monoclinic Fe1 O5 Ru1 Sc1 (space group C2/m, no. 12) | r2SCAN+U | volume per atom 12.8 A^3/atom
tetragonal Fe1 Si2 (space group P4/mmm, no. 123) | DFT (r2SCAN) (remark: the magnetic order is undecided) | net magnetization 0.05 μ_B/atom
triclinic Ag9 Bi20 Cr1 Cs40 Na10 (space group P-1, no. 2) | DFT (r2SCAN) | crystallographic density Dx 4.73 g/cm^3 | decomposition energy (negative if stable) 13 meV/atom
cubic As1 Sb1 (space group P213, no. 198) | hybrid DFT (HSE06) | calculated bandgap 1.15 eV; vs expt.: As1 Sb1 (R3m): band gap = 0 eV (metallic, no gap)
orthorhombic Al4 Fe5 Gd1(001) slab (space group Pmmm, no. 47) | DFT (r2SCAN) | surface energy per unit area 0.97 J/m2
orthorhombic Al1 B12 Co2 V4 (space group Immm, no. 71) | DFT (r2SCAN) | volume per atom 7.8 A^3/atom
LiHgO (space group I4/mmm) | DFT (r2SCAN) | volume per atom 17.0 A^3/atom
TcNi2B2 (space group Pnnm) | DFT (r2SCAN) (remark: the magnetic order is undecided) | maximum atomic magnetic moment μ_max 0.11 Bohr magnetons | saturation magnetization 0.06 T | spin polarization ratio at the Fermi energy (absolute value) 13 % | energy gain of the FM state over the most stable alternative spin configuration 0.0 meV per magnetic atom